DFT results

In the lab, CdS (F-43m) shows a volume of 24.81 Å³/atom (diffraction). When rock-salt CdS in Fm$\bar{3}$m is calculated with rev-vdW-DF2, the volume is 20.9 Å³/atom.
In experiments on ZnS (P63mc), the volume is 19.81 Å³/atom (diffraction). When wurtzite ZnS is calculated with Stillinger-Weber (force field), the volume is 19.7 Å³/atom.
We ran PBEsol on ordered LiAl$_{0.75}$Ga$_{0.25}$Se$_2$ in I$\bar{4}$m2 and found that its volume is 22.7 Å³/atom.
We ran PBEsol on Y3Rh in Pnma and found that its volume is 25.9 Å³/atom.
We ran r²SCAN+rVV10 on Ir2Pt in Cmcm and found that its volume is 14.4 Å³/atom.
We ran MS0 on hexagonal LaCl$_3$ and found that its volume is 27.1 Å³/atom.
When GdCoBC in Cc is calculated with r²SCAN (remark: doubtful), the volume is 13.0 Å³/atom.
We ran r²SCAN on Rh$_2$Ag$_3$AuZn$_6$ in I4mm and found that its volume is 14.8 Å³/atom.
We ran r²SCAN+D4 on ordered Ga$_{0.7}$Al$_{0.3}$ in C2/m and found that its volume is 16.7 Å³/atom.
When MgPd$_5$Ag$_4$ in P4/mmm is calculated with r²SCAN, the volume is 16.0 Å³/atom.
In experiments on Rh2Sn (Pnma), the volume is 15.94 Å³/atom (diffraction). We ran PBEsol on Rh$_2$Sn in Pnma and found that its volume is 15.5 Å³/atom.
We ran r²SCAN on BiSbOS$_2$ in Cm and found that its volume is 23.3 Å³/atom.
In the lab, Co2B (I4/mcm) shows a volume of 8.85 Å³/atom (diffraction). When Co$_2$B in I4/mmm is calculated with HISS (remark: doubtful), the volume is 11.1 Å³/atom.
Experiment gives Ir (Fm-3m) a volume of 14.15 Å³/atom (diffraction). We ran PBEsol on Ir in R-3m and found that its volume is 14.1 Å³/atom.
When ZrTi$_3$PdAu in I4/mmm is calculated with PET-OMat-S (machine-learned potential) (remark: doubtful: it relaxed to a cell whose proportions differ from the given one's by over 8%), the volume is 17.8 Å³/atom.
We ran MACE-MPA-0 (machine-learned potential) on ordered Mn$_2$Ga$_{0.5}$Al$_{2.5}$ in C2/m and found that its volume is 14.8 Å³/atom.
When ZrCoZn in P$\bar{6}$2m is calculated with HSE06 (remark: doubtful: it relaxed to a cell whose proportions differ from the given one's by over 8%), the volume is 15.2 Å³/atom.
We ran SevenNet-0 (machine-learned potential) on CrRh$_2$ in Cmcm (remark: doubtful: it relaxed to a cell whose proportions differ from the given one's by over 8%) and found that its volume is 13.4 Å³/atom.
We ran PBEsol on Zr$_3$ZnO in Cmcm and found that its volume is 16.5 Å³/atom.
In experiments on Ta3Sn (Pm-3n), the volume is 18.36 Å³/atom (diffraction). When A15 Ta$_3$Sn is calculated with r²SCAN, the volume is 18.5 Å³/atom.
We ran r²SCAN+D3(BJ)-ATM on LaSc$_3$I$_4$Br$_4$ in Cm and found that its volume is 32.3 Å³/atom.
When KYSiSe$_2$S$_2$ in P2$_1$ is calculated with PBEsol, the volume is 25.7 Å³/atom.
We ran SevenNet-l3i5 (machine-learned potential) on LaSeCl in Pnma and found that its volume is 25.6 Å³/atom.
When RbTlIn2I2Cl2 in P2/m is calculated with HSE06, the volume is 41.5 Å³/atom.
We ran PBEsol on Y$_3$AuZn$_2$Al$_2$Ga in Amm2 and found that its volume is 19.7 Å³/atom.
When GaAlSe3 in Cmc21 is calculated with r²SCAN+D3(BJ), the volume is 23.2 Å³/atom.
We ran HSE06 on TaMoC$_2$ in P2 and found that its volume is 10.7 Å³/atom.
When Ti$_4$FeRh in P4/mmm is calculated with PBEsol, the volume is 14.3 Å³/atom.
When V3Ir5 in Amm2 is calculated with PBEsol, the volume is 13.5 Å³/atom.
We ran PBEsol on NaAgZn$_2$In$_2$S$_6$ in Pm and found that its volume is 22.9 Å³/atom.
When LaRh$_2$Si$_2$ in Fmmm is calculated with MACE-MPA-0 (machine-learned potential), the volume is 17.8 Å³/atom.
When ordered LaAs$_{0.5}$Sb$_{0.5}$ in P4/mmm is calculated with PBEsol, the volume is 31.1 Å³/atom.